Task: estimate the DFT (r2SCAN) result for SnZnO2 [P-6m2].
Answer: mean atomic volume 15.2 Å3/atom

Q: What does DFT (PBE) give for GaAlNP [P3m1] (-2% isotropic strain within the (0001) plane)?
A: The mean atomic volume is 15.0 Å3/atom.

Task: estimate the DFT (PBEsol) result for InGaAlP3 [P3m1].
Answer: mean atomic volume 21.9 Å3/atom

Task: estimate the r²SCAN+rVV10 result for Ti2CTe2 [I4/mmm].
Answer: mean atomic volume 22.6 Å3/atom

Task: estimate the DFT (PBEsol) result for CrSi2 [P6422].
Answer: mean atomic volume 11.6 Å3/atom
Experiment gives it a volume of 12.02 Å³/atom (diffraction).

Q: What does PET-OMat-S (machine-learned potential) give for Al2AsP [P3m1] (ordered P3m1 structure with 33% unlike-atom pairs)?
A: The mean atomic volume is 22.2 Å3/atom.

Task: estimate the MACE-MPA-0+D3(BJ) (machine-learned potential) result for BiScSTe2 [R3m].
Answer: mean atomic volume 27.6 Å3/atom

Q: What does MACE-MPA-0 (machine-learned potential) give for K2MnS2 [Ibam] (remark: not the ground state)?
A: The mean atomic volume is 28.1 Å3/atom.
When K2MnS2 (Ibam) is measured, the volume is 27.06 Å³/atom (diffraction).

Q: What does PBEsol+D3(BJ)-ATM give for WMoS2Se2 [P-6m2] (-1% isotropic strain within the (0001) plane)?
A: The mean atomic volume is 17.4 Å3/atom.

Q: What does SevenNet-l3i5 (machine-learned potential) give for Mg2ZnO3 [P-6m2]?
A: The mean atomic volume is 11.5 Å3/atom.

Task: estimate the DFT (PBEsol) result for HfNbNi2 [P4/mmm].
Answer: mean atomic volume 14.8 Å3/atom

Task: estimate the rVV10 result for tungsten dioxide (WO2) [R3m].
Answer: mean atomic volume 11.7 Å3/atom
Experiment gives WO2 (P21/c) a volume of 11.09 Å³/atom (diffraction).

Q: What does DFT (PBE) give for ScAlN2 [P3m1]?
A: The mean atomic volume is 12.6 Å3/atom.

Task: estimate the DFT (PBEsol) result for GeSi2O6 [C222] (+2% isotropic strain within the (100) plane).
Answer: mean atomic volume 15.0 Å3/atom

Task: estimate the DFT (PBE) result for wurtzite boron arsenide [P63mc] (+2.4% isotropic strain within the (0001) plane).
Answer: mean atomic volume 14.6 Å3/atom
Experiment gives unstrained BAs (F-43m) a volume of 13.63 Å³/atom (diffraction).

Task: estimate the DFT (r2SCAN) result for Hf3TiO8 [P-43m].
Answer: mean atomic volume 10.7 Å3/atom

Q: What does DFT (PBE) give for ZrTiTa2Si4 [Pmm2]?
A: The mean atomic volume is 16.2 Å3/atom.

Q: What does DFT (LDA) give for Zn6WO8 [Fm-3m]?
A: The mean atomic volume is 10.4 Å3/atom.

Q: What does PET-OMAD-S (machine-learned potential) give for K2AuBiI6 [Fm-3m]?
A: The mean atomic volume is 41.3 Å3/atom.

Task: estimate the PET-OMat-S+D3(BJ) (machine-learned potential) result for C-type yttrium(III) oxide (-0.5% isotropic strain within the (001) plane).
Answer: mean atomic volume 14.8 Å3/atom
Experiment gives unstrained Y2O3 (Ia-3) a volume of 14.91 Å³/atom (diffraction).

Q: What does DFT (PBEsol) give for rhombohedral antimony (+2% isotropic strain within the (0001) plane)?
A: The mean atomic volume is 30.4 Å3/atom.
As measured, unstrained Sb (R-3m) has a volume of 29.96 Å³/atom (4 K, diffraction).

Q: What does DFT (PBEsol) give for Sr2ZrTiO6 [I4/m]?
A: The mean atomic volume is 12.7 Å3/atom.

Q: What does DFT (PBEsol) give for HfTi3O8 [C2/m] (-3% uniaxial strain along [010])?
A: The mean atomic volume is 10.7 Å3/atom.

Q: What does rigid-ion Morse (force field) give for Ba2ZrTiO6 [P4/mmm] (+1.5% strain applied along the [110] axis)?
A: The mean atomic volume is 14.0 Å3/atom.

Q: What does SevenNet-l3i5 (machine-learned potential) give for LiSr3NbO6 [R-3c]?
A: The mean atomic volume is 14.6 Å3/atom.

Task: estimate the PET-MAD-S 1.6 (machine-learned potential) result for cubic Ca3PCl3.
Answer: mean atomic volume 26.3 Å3/atom
In the lab, it shows a volume of 26.22 Å³/atom (diffraction).

Q: What does DFT (PBE) give for La2FeCo17Ge8 [Fmmm]?
A: The mean atomic volume is 13.3 Å3/atom.

Q: What does PET-MAD-S 1.6+D3(BJ) (machine-learned potential) give for SiH [P-3m1] (-3% biaxial strain in the (0001) plane)?
A: The mean atomic volume is 16.2 Å3/atom.
In experiments on unstrained SiH (P-3m1), the volume is 17.15 Å³/atom (diffraction).

Q: What does PBE+D3(BJ) give for InSb3S6 [R3m]?
A: The mean atomic volume is 23.2 Å3/atom.

Task: estimate the DFT (PBE) result for HfZrN [Cmmm].
Answer: mean atomic volume 15.9 Å3/atom

Task: estimate the DFT (LDA) result for PbSi5C4Ge2 [R3].
Answer: mean atomic volume 14.4 Å3/atom

Q: What does DFT (PBEsol) give for Al4P2AsSb [Pmm2] (-1.5% strain applied along the [001] axis)?
A: The mean atomic volume is 22.9 Å3/atom.